First-principles data

| Crystal | Space group | System | Theory | Remark | Result | experimental value |
|---|---|---|---|---|---|---|
| CdSiPBi | I212121 | +2.4% uniaxial strain along [010], other dimensions held | DFT-r2SCAN | - | mean distance to the nearest neighbour 2.495 Å; shortest distance from Cd to its first shell of neighbours 2.684 Å; longest distance from Cd to its first shell of neighbours 2.869 Å | - |
| C | R-3m | - | DFT (LDA) | - | volume 8.9 Å³/atom | C (Fd-3m): volume 5.67 Å³/atom (diffraction) |
| Ag2CdSiTe4 | I-42m | - | PET-MAD-S 1.6+D3(BJ) (machine-learned potential) | - | volume 31.0 Å³/atom | - |
| InGa₃BAs₅ | Cm | - | DFT-PBEsol | - | highest zone-centre vibration of the computed cell 590.4 cm⁻¹; energy of mixing from InGa4As5 and InB4As5 in the Imm2 structure 47.55 meV/atom | - |
| KPt2As2 | I4/mmm | - | PET-OMat-S (machine-learned potential) | - | volume 24.1 Å³/atom | - |
| Ru₂IrAg | Pmmm | - | vdW-DF3-opt2 | - | volume 14.6 Å³/atom | - |
| Ag₃VTe₄ | P-43m | - | PET-OMAD-S (machine-learned potential) | - | formation energy -0.08 eV/atom | - |
| Cs₂ThBr₅I | I4mm | +0.8% uniaxial strain along [100] | PBE0 | - | calculated smallest direct gap 5.585 eV; energy relative to the unstrained cell 0.083 meV/atom; uniaxial stress, positive in tension 0.075 GPa | - |
| Ba₂SrH₃O₃Br₃ | R3 | +2% uniaxial strain along [11-20] | DFT-r2SCAN | - | lattice constant c 15.29 Å; density 4.241 g/cm³; mean distance to the nearest neighbour 1.836 Å; shortest distance from O to its first shell of neighbours 0.967 Å; longest distance from O to its first shell of neighbours 0.967 Å; mean transverse strain -0.774 % | - |
| ZrFePt₂ | C2/m | - | PBEsol+DMFT | - | largest lasting moment of a d shell in the paramagnet 1.903 μB; largest instantaneous moment of a d shell 2.375 μB | - |
| Ba₂GaNbO₆ | Fm-3m | - | HSE06+BSE | - | binding energy of the lowest direct exciton 0.827 eV; refractive index at 589 nm with excitons 2.270 | - |
| Li3BaSr2P3 | R32 | - | DFT-HSE06 | doubtful: it includes the strain energy of another functional's geometry | energy of mixing from LiSrP and LiBaP in the P-6m2 structure 6.672 meV/atom | - |
| PtGe | P213 | - | DFT (LDA) | - | volume 15.8 Å³/atom | PtGe (Pnma): volume 16.08 Å³/atom (diffraction) |
| Ca2AuMg | P4/mmm | - | DFT-r2SCAN | - | volume 26.3 Å³/atom | - |
| Hg₅SSeTe₃ | R3m | -2% uniaxial strain along [0001] | DFT (LDA) | - | energy relative to the unstrained cell 2.276 meV/atom; uniaxial stress, positive in tension -1.165 GPa | - |
| YZn2Ga | Amm2 | - | DFT-PBEsol | - | phonon-limited resistivity at 300 K 29.4 μΩ cm | - |